Calculated properties

r²SCAN gives La2Cd (Cmcm, #63) (remark: without LO-TO splitting) a highest optical phonon frequency at Γ of 106 cm^-1. PET-OMAD-S (machine-learned potential) gives PbRhNb (F-43m, #216) (remark: without LO-TO splitting) a highest optical phonon frequency at Γ of 203 cm^-1. GGA-PBEsol gives ZrHfC (P3m1, #156) (remark: without LO-TO splitting) a highest optical phonon frequency at Γ of 572 cm^-1. MACE-MPA-0 (machine-learned potential) gives NbRu3Si4 (R3) (remark: without LO-TO splitting) a highest optical phonon frequency at Γ of 393 cm^-1. PET-MAD-S 1.6+D3(BJ) (machine-learned potential) gives K5H4Br (Immm, #71) (remark: without LO-TO splitting) a highest optical phonon frequency at Γ of 725 cm^-1. r2SCAN+D3(BJ) predicts that Ti3Se4Te2 (P3m1, #156) (remark: without LO-TO splitting) has a highest optical phonon frequency at Γ of 316 cm^-1. GGA-PBEsol gives Zn3PdBa (I4mm, #107) (remark: without LO-TO splitting) a highest optical phonon frequency at Γ of 166 cm^-1. GGA-PBEsol predicts that CuNiZrSi2 (I-4m2, #119) (uniaxially strained by -2.4% along [100]) (remark: without LO-TO splitting) has a highest optical phonon frequency at Γ of 515 cm^-1. GGA-PBEsol gives K2SrTa2O7 (I4/mmm) (at 9 GPa) (remark: without LO-TO splitting) a highest optical phonon frequency at Γ of 836 cm^-1. GGA-PBEsol gives PbSn2Si (P3m1, #156) (pressurized to 1.5 GPa) (remark: without LO-TO splitting) a highest optical phonon frequency at Γ of 415 cm^-1. MACE-MPA-0 (machine-learned potential) predicts that CdPtW (P4/nmm, #129) (+3% equibiaxial strain in (001)) (remark: without LO-TO splitting) has a highest optical phonon frequency at Γ of 146 cm^-1. r²SCAN predicts that Hg2LiBSe4 (I-4, #82) (-3% equibiaxial strain in (001)) (remark: without LO-TO splitting) has a highest optical phonon frequency at Γ of 578 cm^-1. r²SCAN gives SnN2 (Pa-3, #205) (remark: without LO-TO splitting) a highest optical phonon frequency at Γ of 882 cm^-1. HSE gives KNa2BiBr6 (R3) (remark: without LO-TO splitting) a highest optical phonon frequency at Γ of 163 cm^-1. GGA-PBEsol predicts that HfS2 (Fd-3m) (remark: without LO-TO splitting) has a highest optical phonon frequency at Γ of 330 cm^-1. In the lab, HfS2 (1T, P-3m1) shows a highest zone-centre phonon of 337.4 cm⁻¹ (single crystal, 300 K, Raman scattering). GGA-PBEsol gives Zn2Hg2CdSe5 (R3m, #160) (using the CdHg2Zn2S5 cell parameters) (remark: without LO-TO splitting) a highest optical phonon frequency at Γ of 270 cm^-1. rVV10 gives 1T-VTe2 (P-3m1, #164) (remark: without LO-TO splitting) a highest optical phonon frequency at Γ of 248 cm^-1. GGA-PBEsol predicts that Ga3In2As4Sb (R3m, #160) (-1% equibiaxial strain in (0001)) (remark: without LO-TO splitting) has a highest optical phonon frequency at Γ of 250 cm^-1. r²SCAN predicts that AlInPSb (P222_1, #17) (remark: without LO-TO splitting) has a highest optical phonon frequency at Γ of 368 cm^-1. HSE gives MgTlSbCl6 (P312) (remark: without LO-TO splitting) a highest optical phonon frequency at Γ of 278 cm^-1. PET-OMAD-S (machine-learned potential) gives Ba2SrO3 (P-3m1) (remark: without LO-TO splitting) a highest optical phonon frequency at Γ of 393 cm^-1. r²SCAN predicts that BiNa3S4 (I-42m, #121) (using the Ag3BiS4 cell parameters) (remark: without LO-TO splitting) has a highest optical phonon frequency at Γ of 364 cm^-1. PET-OMAD-S (machine-learned potential) predicts that PtWZr6 (I4/mmm, #139) (pressurized to 1.5 GPa) (remark: without LO-TO splitting) has a highest optical phonon frequency at Γ of 194 cm^-1. HSE predicts that La2NiTe (R-3m) (on the lattice of La2PtTe) (remark: without LO-TO splitting) has a highest optical phonon frequency at Γ of 134 cm^-1. HSE gives Au2In2BiSb (P-4m2) (+3% biaxial strain in the (001) plane) (remark: without LO-TO splitting) a highest optical phonon frequency at Γ of 130 cm^-1. HISS gives AlV5 (Cmmm, #65) (pressurized to 5 GPa) (remark: without LO-TO splitting) a highest optical phonon frequency at Γ of 414 cm^-1. GGA-PBEsol gives Ag3BiS4 (I-42m) (remark: without LO-TO splitting) a highest optical phonon frequency at Γ of 261 cm^-1. GGA-PBEsol predicts that Zn3CdSe4 (P-4m2, #115) (+1.5% equibiaxial strain in (110), other strain components zero) (remark: without LO-TO splitting) has a highest optical phonon frequency at Γ of 222 cm^-1. WC predicts that In3GaSb4 (I-42m) (remark: without LO-TO splitting) has a highest optical phonon frequency at Γ of 208 cm^-1. GGA-PBEsol gives InAlGa2As3Sb (Cm, #8) (-1% equibiaxial strain in (100)) (remark: without LO-TO splitting) a highest optical phonon frequency at Γ of 362 cm^-1. LDA gives AlCa3O (Pm-3m, #221) (uniaxial ε_[110] = +1%, ε⊥ = 0) (remark: without LO-TO splitting) a highest optical phonon frequency at Γ of 307 cm^-1. PET-MAD-S 1.6 (machine-learned potential) predicts that AgAuAl2O4 (P-6m2) (remark: without LO-TO splitting) has a highest optical phonon frequency at Γ of 757 cm^-1.